First-principles data

Q: What does HSE06@PBE give for a sheet of GaTe?
A: The calculated Eg is 2.13 eV.

Q: What does PBEsol give for orthorhombic Mg₃PAs (Pmm2) (under biaxial strain of -1.5% in the (010) plane)?
A: The volume is 22.2 Å3/atom.

Q: What does GFN1-xTB (tight binding) give for face-centered cubic Ti (-0.8% [110] uniaxial strain)?
A: The strain energy per atom is 0.565 meV atom⁻¹ and the uniaxial normal stress (compression negative) is -1.440 GPa.

Q: What does r2SCAN give for bcc Ag?
A: The ρ_calc is 10.27 g cm⁻³, the nearest-neighbor distance averaged over all atoms is 2.830 Å, the a-axis length is 3.267 Å and the average distance from the Ag site to its 8 nearest neighbors is 2.830 Å.
Measurements on Ag (cubic close-packed, Fm-3m) find a density of 10.5 g/cm³.

Task: estimate the PBEsol result for defect chalcopyrite Ga₂HgSe₄ (-1.5% [001] uniaxial strain) (remark: doubtful).
Answer: average ε∞ 9.059 and isotropically averaged refractive index n(λ → ∞) 3.010

Task: estimate the PET-OMat-S (machine-learned potential) result for rhombohedral ordered RuGe₀.₂₅Si₀.₇₅ (R3) (+2.4% [0001] uniaxial strain).
Answer: strain energy per atom 6.387 meV atom⁻¹ and uniaxial normal stress (compression negative) 6.184 GPa

Task: estimate the PET-OMat-S (machine-learned potential) result for rhombohedral InBNSb (R3m).
Answer: E_form 0.10 eV per atom

Q: What does PBEsol give for nitratine (NaNO3) (R-3c) (+1.2% biaxial strain in the (0001) plane) (remark: without LO-TO splitting)?
A: The highest Γ-point phonon frequency is 1410 cm-1.
When NaNO3 (R-3c) is measured, the highest zone-centre phonon is 1384 cm⁻¹ (powder, film, micro-Raman).

Task: estimate the r2SCAN result for MgZnSSe (P4/mmm).
Answer: volume 18.3 Å3/atom

Task: estimate the LDA result for Ti4ZrN5 (R-3m) (remark: doubtful: it includes the strain energy of another functional's geometry).
Answer: E_form -2.14 eV per atom

Q: What does Stillinger-Weber (force field) give for trigonal ordered Hg₀.₅Zn₀.₅Se₀.₅Te₀.₅ (P3m1) (remark: without LO-TO splitting)?
A: The highest Γ-point phonon frequency is 291 cm-1.

Q: What does PBE give for rhombohedral ordered MgSn₀.₅Ge₀.₅O₃ (R3) (under biaxial strain of -2% in the (112̄0) plane)?
A: The lattice parameter c is 13.53 Å, the ρ_calc is 5.357 g cm⁻³, the nearest-neighbor distance averaged over all atoms is 1.956 Å, the minimum distance from O to its nearest neighbors is 1.879 Å, the first-shell O bond distance (max.) is 2.186 Å and the strain perpendicular to the (112̄0) plane is 1.406 %.

Task: estimate the PBE result for hexagonal TiSiC₂ (P6₃mc).
Answer: calculated Eg^dir 1.015 eV

Task: estimate the PBE result for tetragonal GeO₂ (I4₁/amd).
Answer: static relative permittivity 12.8
Measurements on GeO2 (P42/mnm) find a static permittivity of 14.5 (single crystal, in the basal plane, infrared reflectance).

Q: What does LAK give for cubic SnAgCo₂ (Fm3̄m) (remark: not the ground state; doubtful: the cell isn't fully relaxed)?
A: The E_form is 0.57 eV per atom.

Task: estimate the LDA result for InGaO3 (R-3).
Answer: conduction-band effective mass 0.16 m_0

Q: What does PBE give for tetragonal Ni₂PdAu (I4̄m2)?
A: The total magnetic moment per atom is 0.35 μB/atom.

Task: estimate the r2SCAN result for cubic TiPbO₃ (Pm3̄m) (same cell size and shape as PbZrO₃).
Answer: bulk modulus 84 GPa
When unstrained TiPbO3 (tetragonal perovskite, P4mm) is measured, the bulk modulus is 82.4 GPa (Birch-Murnaghan fit, K0' assumed 4.0, X-ray diffraction compression).

Q: What does WC give for cubic AlNaK₂F₆ (Fm3̄m) (under biaxial strain of +2% in the (111) plane) (remark: doubtful)?
A: The harmonic mean of the directional hole effective masses is 3.866 m_0.

Q: What does r2SCAN give for K2GeF6 (P-3m1) (-1.5% uniaxial strain along [0001]) (remark: doubtful)?
A: The harmonic mean of the directional hole effective masses is 6.208 m_0.

Q: What does TPSS give for tetragonal NiPdGe (P4/nmm)?
A: The density of states N(E) averaged over approximately EF ± 0.2 eV is 0.175 states/eV per atom.

Task: estimate the PBE result for Pd2NiGe2Si (P-4m2) (-2.4% biaxial strain in the (001) plane).
Answer: density of states N(E) averaged over approximately EF ± 0.2 eV 0.283 states/eV per atom

Q: What does SevenNet-l3i5 (machine-learned potential) give for HfZrO4 (Pmmn) (-1.6% uniaxial strain along [100])?
A: The strain energy per atom is 1.830 meV atom⁻¹ and the uniaxial normal stress (compression negative) is -3.194 GPa.

Q: What does PET-OMat-S (machine-learned potential) give for trigonal HfSi₄C₅ (P3m1)?
A: The C11 is 388.3 GPa, the C12 is 100.9 GPa, the C13 is 61.45 GPa, the C33 is 458.5 GPa and the C44 is -29.22 GPa.